Computed values

When the fcc Cu(111) surface (10.3 Å film) is calculated with GGA-PBE, the workfunction is 4.44 eV. As measured, it has a work function of 4.94 eV (fcc, (111) face, photoemission spectral width with He I). We ran GGA-PBEsol on a (11-20)-oriented surface of Co-Cu compound CoCu [#166] (7.4 Å film) and found that its workfunction is 4.47 eV. When the ordered Hf0.5Zr0.5N(11-20) surface [#187] (9.4 Å film) is calculated with GGA-PBE, the workfunction is 3.85 eV. We ran GGA-PBE on the FeB-type ZrSi(100) surface (10.5 Å film) and found that its workfunction is 2.68 eV. We ran DFT-LDA on the (100) surface of LiZrSiP [P4/nmm] (5.3 Å film) and found that its workfunction is 4.32 eV. When a (11-20)-oriented surface of tantalum tungsten carbide (TaW2C3) [#187] (8.8 Å film) is calculated with r²SCAN, the workfunction is 4.53 eV. We ran DFT-LDA on a (010)-oriented surface of Li-Mg-Sn compound LiMg2Sn [#8] (8.3 Å film) and found that its workfunction is 3.76 eV. We ran rev-vdW-DF2 on the FeB-type TiSi(001) surface (5.0 Å film) and found that its workfunction is 4.52 eV. We ran r²SCAN on an As substitutional on S (AsS) (3-fold site) in a sheet of ordered Bi2S1.5Te1.5 (1 in 6) (remark: doubtful) and found that its workfunction is 5.86 eV. When a (010)-oriented surface of Ir-Co-Al compound Ir5CoAl6 [#65] (12.7 Å film) is calculated with DFT-LDA, the workfunction is 5.14 eV. We ran GGA-PBE on a (100)-oriented surface of Au-Pb-Sn compound AuPb2Sn2 [#41] (6.9 Å film) and found that its workfunction is 3.78 eV. When the K2PtCl6-type Rb2WCl6(111) surface (5.7 Å film) is calculated with GGA-PBE, the workfunction is 3.72 eV.